Calculated properties

When Mg3Cd2ZnS6 in P-4m2, no. 115 is calculated with PBEsol, the elastic modulus C13 is 54.28 GPa, the elastic modulus C33 is 76.24 GPa, the elastic modulus C44 is 27.72 GPa, the Poisson's ratio (Voigt–Reuss–Hill average) is 0.357, the polycrystalline longitudinal elastic wave velocity vl is 5.084 km s⁻¹ and the transverse sound velocity vt of the polycrystalline aggregate is 2.395 km s⁻¹.
We ran BEEF-vdW on SrLaInSn in F-43m and found that its bulk modulus K is 36 GPa.
We ran MS-PBEl on Mg3Pt2ZnSi2 in P3m1, no. 156 and found that its volume per atom is 16.4 Å³/atom.
We ran r2SCAN on ZnIn2 in I4/mcm, no. 140 (remark: doubtful: the k-mesh, or the interpolation on it, may be too coarse) and found that its unit-cell parameter a is 6.935 Å and its lattice parameter c is 5.509 Å.
When NbNi6Cd in P4/mmm, no. 123 is calculated with r2SCAN+rVV10, the volume per atom is 12.1 Å³/atom.
When ZrAuCuAl in F-43m, no. 216 is calculated with HISS, the average DOS within approximately ±0.2 eV of the Fermi level is 0.287 states/eV per atom and the avg. Fermi velocity vF is 7.896 10⁵ m/s.
When Zr4C2SbS in P-6m2, no. 187 is calculated with SevenNet-0 (machine-learned potential), the Voigt–Reuss–Hill shear modulus is 54.39 GPa, the Young's modulus (Voigt–Reuss–Hill average) is 143.1 GPa, the elastic modulus C11 is 197.4 GPa, the elastic modulus C12 is 88.91 GPa, the elastic modulus C13 is 100.6 GPa and the elastic modulus C33 is 187.1 GPa.
When PtTe in R-3m, no. 166 (-1.6% (0001) biaxial strain) is calculated with optB88-vdW, the lowest optical-branch frequency at the BZ center (negative for an imaginary mode) is 86.02 1/cm.
When Ti3MoCuNi in I4/mmm (+2% biaxial strain in the (110) plane) is calculated with HSE12s, the calculated band gap is 0.00 eV.
We ran PBEsol on Ga3AlN3As in Cm, no. 8 and found that its volume per atom is 13.5 Å³/atom.
When BaNi2As2 in I4/mmm, no. 139 (lattice fixed to that of BaRu2As2) is calculated with HSE06, the average DOS within approximately ±0.2 eV of the Fermi level is 0.565 states/eV per atom.
We ran r2SCAN+D3(BJ)-ATM+SOC on PdInAgCu in P4mm (on the lattice of PdAuAgCu) and found that its average DOS within approximately ±0.2 eV of the Fermi level is 0.333 states/eV per atom.
When AgNCO in P2_1/m, no. 11 (ε_biax = +2% in the (001) plane, all other strains zero) is calculated with HSE06+D3 (remark: without LO-TO splitting), the highest phonon wavenumber at q = 0 (without LO–TO splitting) is 2296 1/cm. As measured, unstrained AgNCO (P21/m) has a highest zone-centre phonon of 2152 cm⁻¹ (powder, FT-IR absorption).
When Rh3Ru in Pm-3m, no. 221 is calculated with HSE06, the average DOS within approximately ±0.2 eV of the Fermi level is 0.875 states/eV per atom and the avg. Fermi velocity vF is 6.470 10⁵ m/s.
When As2OS2 in P4/nmm, no. 129 is calculated with r2SCAN+D3(BJ), the enthalpy of formation is -0.33 eV/atom.
We ran r2SCAN on BaCa3Be2N4 in Amm2, no. 38 and found that its CBM effective mass is 0.34 mₑ.
When RhCu7 in P4/mmm, no. 123 is calculated with r2SCAN, the calculated band gap is 0.00 eV.
We ran r2SCAN+rVV10 on Ba6SrCa2Zn3 in Cmm2, no. 35 and found that its volume per atom is 43.0 Å³/atom.
When FeSi-type RuGe (-2% [001] uniaxial strain) is calculated with SOGGA, the lowest optical-branch frequency at the BZ center (negative for an imaginary mode) is 117.1 1/cm.
When InGaSe3 in P6_3/mmc, no. 194 is calculated with MACE-MPA-0 (machine-learned potential) (remark: without LO-TO splitting), the highest phonon wavenumber at q = 0 (without LO–TO splitting) is 234 1/cm.
When MgSc3Ag2 in P4/mmm, no. 123 is calculated with PET-MAD-S 1.6 (machine-learned potential), the elastic modulus C44 is 44.48 GPa, the Poisson's ratio (Voigt–Reuss–Hill average) is 0.295, the polycrystalline longitudinal elastic wave velocity vl is 4.580 km s⁻¹, the transverse sound velocity vt of the polycrystalline aggregate is 2.469 km s⁻¹ and the elastic-constant Debye temperature TD is 297.4 K.
When Ag2CS3 in P2_1/m, no. 11 is calculated with r2SCAN+D3(BJ), the lowest optical-branch frequency at the BZ center (negative for an imaginary mode) is 12.92 1/cm.
We ran r2SCAN on Sc2TeS in R3m, no. 160 (+1% (11-20) biaxial strain) and found that its volume per atom is 21.4 Å³/atom.
When Al6As5Sb in P3m1 (-1.5% biaxial strain in the (0001) plane) is calculated with GFN1-xTB (tight binding), the volume per atom is 21.8 Å³/atom.
When TiGeTe4 in P2_12_12, no. 18 is calculated with N12, the average DOS within approximately ±0.4 eV of the Fermi level is 0.554 states/eV per atom.
We ran r2SCAN on Cu2MgGeTe4 in I-42m, no. 121 and found that its enthalpy of formation is -0.34 eV/atom.
We ran r2SCAN50 on AcGaF6 in R-3m (at 4 GPa) and found that its calculated direct band gap is 13.01 eV.
We ran BEEF-vdW on YMnIr2Al in I-4m2, no. 119 (remark: not the ground state) and found that its average DOS within approximately ±0.2 eV of the Fermi level is 0.603 states/eV per atom, its spin polarization around the Fermi energy is -0.76 % and its maximum atom-resolved spin moment is 3.320 μB.
We ran PBEsol on Cu6AlGa in P-6m2, no. 187 and found that its average DOS within approximately ±0.2 eV of the Fermi level is 0.309 states/eV per atom.
We ran r2SCAN-L on Nb2V3Al in R-3m, no. 166 (+1.2% (11-20) biaxial strain) and found that its average DOS within approximately ±0.2 eV of the Fermi level is 1.066 states/eV per atom.
When InAl3N3P in Pm, no. 6 is calculated with PBEsol on HSE06 bands + SOC, the μn (directional avg., T = 300 K) is 705.4 cm²/Vs, the average electron mobility in the strained plane at 300 K is 717.9 cm²/Vs, the 300 K electron mobility, perpendicular to the plane of strain is 680.3 cm²/Vs, the one-third of the trace of the hole mobility tensor at 300 K is 77.61 cm²/Vs, the average hole mobility in the strained plane at 300 K is 109.8 cm²/Vs and the hole drift mobility perpendicular to the plane of strain (T = 300 K) is 13.24 cm²/Vs.
When Lu2NbPO8 in P-42m, no. 111 is calculated with PBEsol, the total (electronic + ionic) dielectric constant is 17.4.